Simulation summary

r2SCAN+D3(BJ)-ATM predicts that an isolated sheet of monoclinic Zr3TaSe8 (C2/m) (2 monolayers) has a computed Eg of 0.00 eV.

SevenNet-0 (machine-learned potential) predicts that a neutral missing Rh atom (v_Rh) in tetragonal Zr4RhGa (I422) (24 atoms per supercell, pure elements as reference) has a ΔEf of 2.26 eV.

DFT-HSE06 predicts that Ga at the Sn position (Ga_Sn) (site 6 of 7) in orthorhombic Sn7Ge2Si5 (Imm2) (1/14 substitution) has a mean density of states in a window of roughly ±0.4 eV centred on EF of 0.103 states/eV per atom.

optB86b-vdW predicts that a neutral S-on-Se antisite in a sheet of Sn3S4Se2 (36-atom cell) (remark: doubtful) has a conduction band minimum below the vacuum level of 5.27 eV.

r2SCAN-L gives VSe (P63/mmc) (remark: not the ground state) a mean density of states in a window of roughly ±0.4 eV centred on EF of 0.348 states/eV per atom, a spin polarisation in the vicinity of the Fermi level of 35.48 % and a maximum atom-resolved spin moment of 2.588 μB.

HSE06+D3(BJ) gives 1T-NbTe2 a mean density of states in a window of roughly ±0.4 eV centred on EF of 0.483 states/eV per atom.

DFT-r2SCAN predicts that Mn at the Sn position (Mn_Sn) in rhombohedral ScSnO2 (R-3m) (1/7 substitution) has a unit-cell parameter a of 3.188 Å, a c-axis length of 19.77 Å, a mean dopant-site bond length (CN = 2) of 2.023 Å and a relative change in volume per atom of -2.517 %.

DFT-HSE06 predicts that a (100) surface slab of V2Al3 (roughly 9 Å in thickness, a {310} face of the cubic parent, outermost aluminum substituted with gallium) has a mean density of states in a window of roughly ±0.2 eV centred on EF of 0.494 states/eV per atom.

PET-OMAD-S (machine-learned potential) gives orthorhombic In3Ga2As3Sb2 (010) (Imm2) (6.5 Å slab) a surface energy of 0.52 J m⁻².

DFT-r2SCAN gives monoclinic Hf2Ti2CrN4 (Cm) (remark: doubtful) an enthalpy of mixing ΔH_mix from the I4/m end members Ti4CrN4 and Hf4CrN4 of 22.27 meV/atom.

DFT-PBEsol predicts that the (100) surface of HfTi2Ge2 (P4/mbm) (10.4 Å film) has a workfunction of 4.02 eV.

OFR2 gives a neutral N interstitial in Pd9Au2Zn (P4/mmm) (24-atom cell, from the pure elements) (remark: doubtful: it includes the strain energy of another functional's geometry) a ΔEf of 0.85 eV.

mBEEF predicts that Ge at the Al position (Ge_Al) in B2 PdAl (Pm-3m) (1/16 substitution) has a mean density of states in a window of roughly ±0.4 eV centred on EF of 0.320 states/eV per atom.

DFT-HSE06 gives tetragonal ScNi2P2 (I4/mmm) a mean density of states in a window of roughly ±0.4 eV centred on EF of 0.228 states/eV per atom.

DFT-HSE06 gives monoclinic Ag4Bi2Sb2TeSe7 (P2/m) (far configuration) a computed largest energy gap near the Fermi level of 0.523 eV, a computed energy separation between the highest filled and lowest empty states of 0.523 eV and a pair interaction energy (negative = attractive) of 0.023 eV.

mBEEF gives a (010) surface slab of Al2BAs3 (with a thickness of about 11 Å, orientation given in the ordered crystal's own axes) an IP of 5.04 eV.

DFT-r2SCAN gives orthorhombic NbW4Mo2 (Fmm2) an average volume per atom of 16.1 A^3/atom.

r2SCAN+rVV10 predicts that Al at the Mn position (Al_Mn) in tetragonal MnGa2Se4 (I-4) (1/5 substitution) has an energy of substitution of 0.88 eV.

DFT-r2SCAN gives an isolated sheet of Hf2TaSe6 a mean density of states in a window of roughly ±0.4 eV centred on EF of 0.368 states/eV per atom.

DFT-r2SCAN gives rhombohedral HgGa4As4S (11-20) (R3m) (8.0 Å slab) a conduction band minimum below the vacuum level of 3.85 eV.

r2SCAN+SOC predicts that rhombohedral RbBiF6 (11-20) (R-3) (7.8 Å slab) has a computed smallest direct gap of 4.133 eV.

DFT-PBEsol gives monoclinic Ba4Au2S4BrCl (P2/m) (remark: doubtful: the cells may differ in a second way, such as a distortion that only some of them made, so their differences needn't come from the stated change) a conduction-band effective mass of 1.49 mₑ.

PBEsol+U predicts that Cu substituting for Mo in scheelite-type SrMoO4 (I41/a) (1 in 4) has a computed largest energy gap near the Fermi level of 2.620 eV and a computed energy separation between the highest filled and lowest empty states of 0.073 eV.

DFT-r2SCAN gives Fe at the Al position (Fe_Al) in H-phase Ti2AlC (1/8 substitution) a unit-cell parameter a of 3.048 Å, a c-axis length of 13.70 Å, a mean dopant-site bond length (CN = 12) of 2.955 Å and a relative change in volume per atom of -0.553 %.

HISS gives an isolated sheet of tetragonal Ag2WSe4 (I-42m) (number of layers: 1) a conduction band minimum below the vacuum level of 3.76 eV.

DFT-PBEsol gives a neutral Mn-on-Co antisite in MnCo2Al3 (P4/mmm) (24-atom cell) a mean density of states in a window of roughly ±0.4 eV centred on EF of 0.587 states/eV per atom, a spin polarisation in the vicinity of the Fermi level of -33.73 %, a net magnetic moment of the simulation cell (spin only) of 8.341 μB and a maximum atom-resolved spin moment of 2.045 μB.

DFT-HSE06 predicts that Ca substituting for Ti in TiS3 (P21/m) (1 in 8) has a computed largest energy gap near the Fermi level of 0.663 eV and a computed energy separation between the highest filled and lowest empty states of 0.663 eV. Measurements on undoped TiS3 (P21/m) find a band gap of 0.9 eV (77 K, photocurrent spectroscopy).

DFT-PBEsol gives monoclinic LaAgCu2F8 (C2) a computed largest energy gap near the Fermi level of 2.563 eV and a computed energy separation between the highest filled and lowest empty states of 0.000 eV.

DFT-r2SCAN predicts that S substituting for C in Ti2C (Fd-3m) (6.25% S) has a mean density of states in a window of roughly ±0.4 eV centred on EF of 0.559 states/eV per atom.

CAM-B3LYP gives N at the O position (N_O) in rhombohedral H3OBr (R3m) (1/9 substitution) (remark: doubtful) a computed largest energy gap near the Fermi level of 4.393 eV.

DFT-r2SCAN predicts that a neutral missing Nb atom (v_Nb) in tetragonal HfTi5Nb2N8 (I4/mmm) (32 atoms per supercell, pure elements as reference) (remark: doubtful) has a ΔEf of 1.52 eV.

DFT-PBEsol gives Co substituting for Pd in Y3Pd2Sn3 (P31m) (1 in 6) a mean density of states in a window of roughly ±0.4 eV centred on EF of 0.485 states/eV per atom.